At the WC level, Y3Ni2MnAl3 (P-62m) ((0001) in-plane biaxial strain of -2.25%) shows an electronic density of states near the Fermi level (within about 0.2 eV) of 0.740 states/eV per atom, a degree of spin polarisation around E_F of 5.30 % and a maximum site-projected spin moment of 2.418 μ_B. At the EAM (force field) level, MgPdAu6 (I4/mmm) (-2.4% biaxial strain in the (001) plane, other dimensions held) shows an E_strain of 20.30 meV/atom and a half-trace of the in-plane stress tensor (compression negative) of -8.572 GPa. Experimentally, Cu2ZnGeSe4 (I-42m) has a Debye temperature of 260 K (polycrystal, from elastic constants, from ultrasonic pulse-echo speeds of sound). At the PET-MAD-S 1.6 (machine-learned potential) level, copper zinc germanium selenide (Ama2) shows a polycrystalline transverse sound velocity of 2.220 km/s and an elastic Debye temperature θ_D of 264.4 K. At the MACE-MPA-0 (machine-learned potential) level, Pb4CdS4Te (I4/m) shows a lowest zone-center optical phonon frequency (negative if imaginary) of -41.33 cm^-1. At the HSE03 level, ScTaFeGe2 (C2/m) shows a V/N of 15.6 A^3/atom. At the vdW-DF-C09 level, CdSc2S4 (R-3m) (remark: doubtful) shows a harmonic average of the effective mass of holes over crystal directions of 0.942 m₀. Experimentally, C8H6S2 (P21/c) has a volume of 11.85 Å³/atom (173 K, diffraction). According to HSE06+D3(BJ), C8H6S2 (P21/c) has a V/N of 11.5 A^3/atom. At the BEEF-vdW level, CsMnOSe (P4/nmm) (remark: not the ground state) shows an electronic density of states near the Fermi level (within about 0.2 eV) of 0.903 states/eV per atom, a degree of spin polarisation around E_F of 99.47 % and a maximum site-projected spin moment of 4.054 μ_B. According to HSE06, Mn6Te5S (R32) (remark: not the ground state; doubtful: it relaxed to a cell whose proportions differ from the given one's by over 8%) has a calculated bandgap energy of 0.81 eV. According to LDA+SOC, WGe2 (I4/mmm) has an electronic density of states near the Fermi level (within about 0.2 eV) of 0.289 states/eV per atom and an avg. Fermi velocity v_F of 4.403 10⁵ m/s. At the MS-PBEl level, Li5CoSeO2 (P4/mmm) shows a magnetization M of 0.22 μ_B/atom. According to EAM (force field), CoPtCu5 (R3m) (-2.4% biaxial strain in the (0001) plane) has a V/N of 11.7 A^3/atom.